When CsNaCaI3Br (Pnma) is calculated with DFT (r2SCAN), the bulk modulus B_0 is 13 GPa.
We ran DFT (r2SCAN) on CoPt2 (P-3m1) and found that its bulk modulus B_0 is 234 GPa.
We ran DFT (r2SCAN) on RhSbSe (P2_13) and found that its bulk modulus B_0 is 123 GPa.
When delafossite AgScO2 is calculated with DFT (r2SCAN), the bulk modulus B_0 is 137 GPa.
We ran DFT (r2SCAN) on Mg2ZnF6 (Cmmm) and found that its bulk modulus B_0 is 109 GPa.
When Tc2Os7C (P-6m2) is calculated with DFT (r2SCAN), the bulk modulus B_0 is 412 GPa.
We ran r²SCAN+rVV10 on CuZn2 (Cmcm) and found that its bulk modulus B_0 is 127 GPa.
We ran r²SCAN+rVV10 on Ba2Pr3As4Br (R-3m) and found that its bulk modulus B_0 is 52 GPa.
When YNi2Si2 (I4/mmm) is calculated with DFT (r2SCAN), the bulk modulus B_0 is 146 GPa.
When alpha-SnSe (Pnma) is calculated with r²SCAN+rVV10, the bulk modulus B_0 is 32 GPa. As measured, SnSe (Pnma) has a bulk modulus of 39.8 GPa (GeS-type orthorhombic (Phase I), powder, 300 K, EOS fit to synchrotron XRD P-V data).
We ran r²SCAN+rVV10 on PtHfS4 (P2/m) and found that its bulk modulus B_0 is 39 GPa.
When Ta9Nb4O10 (P4/mmm) is calculated with DFT (r2SCAN), the bulk modulus B_0 is 256 GPa.